Simulation summary

Formula; Space group; observed; Method; Remark; Result
Y5Pb3; P63/mcm; -; r²SCAN+D3; -; "lattice constant a 8.990 Å; lattice constant c 6.612 Å"
cubic BAs; F-43m; a = 4.776 Å (zincblende, 298 K); LAK; -; lattice constant a 4.826 Å
TiBr4; Pa-3; a = 11.25 Å (cubic, SnI4 type); PBE; -; lattice constant a 12.489 Å
Cr; Im-3m; a = 2.88 Å (bulk); r²SCAN+rVV10; -; lattice constant a 2.945 Å
B19 PtTi; Pmma; a = 4.59 Å (powder, X-ray diffraction, on the paper's own axes); r2SCAN; -; "lattice constant a 4.594 Å; lattice constant b 2.774 Å; lattice constant c 4.854 Å"
spinel-type potassium tetracyanomercurate; -; a = 12.786 Å (cubic); PBE; -; lattice constant a 13.010 Å
samarium chromite; Pnma; a = 3.86 Å (perovskite, pseudocubic cell, on the paper's own axes); HSE06; -; "lattice constant a 5.522 Å; lattice constant b 7.626 Å; lattice constant c 5.336 Å"
GaCoFe2; F-43m; -; r2SCAN; -; lattice constant a 5.726 Å
MnBr2; P-3m1; a = 3.868 Å (CdI2 type); r2SCAN; -; "lattice constant a 3.869 Å; lattice constant c 6.522 Å"
rhombohedral BiI3; R-3; a = 7.525, c = 20.72 Å (rhombohedral layered, hexagonal setting, X-ray diffraction); HSE06+D3; -; "lattice constant a 7.411 Å; lattice constant c 20.302 Å"
Ag8SiS6; Pna2_1; a = 15.024, b = 7.428, c = 10.533 Å (diffraction, on the paper's own axes); rev-vdW-DF2; it relaxed far from the starting structure; "lattice constant a 15.044 Å; lattice constant b 7.428 Å; lattice constant c 10.534 Å"
CrB-type niobium monoboride; -; a = 3.296, b = 8.722, c = 3.165 Å (polycrystal, 295 K, powder X-ray diffraction, on the paper's own axes); PBE+D3; -; "lattice constant a 3.273 Å; lattice constant b 8.674 Å; lattice constant c 3.142 Å"
Cd3Cs2Te4; Ibam; a = 6.667, b = 13.01, c = 15.39 Å (diffraction, on the paper's own axes); vdW-DF2; -; "lattice constant a 7.074 Å; lattice constant b 13.649 Å; lattice constant c 16.065 Å"
chalcopyrite silver aluminum selenide; -; a = 5.968 Å; vdW-DF-cx; -; "lattice constant a 5.961 Å; lattice constant c 10.962 Å"
olivine-type Cd2GeO4; Pnma; a = 11.12, b = 6.57, c = 5.19 Å (diffraction, on the paper's own axes); PBE+D3; -; "lattice constant a 11.250 Å; lattice constant b 6.631 Å; lattice constant c 5.252 Å"
green phase CuTm2BaO5; -; a = 12.095, b = 5.6, c = 7.06 Å (diffraction, on the paper's own axes); r²SCAN+D4; -; "lattice constant a 11.982 Å; lattice constant b 5.582 Å; lattice constant c 7.021 Å"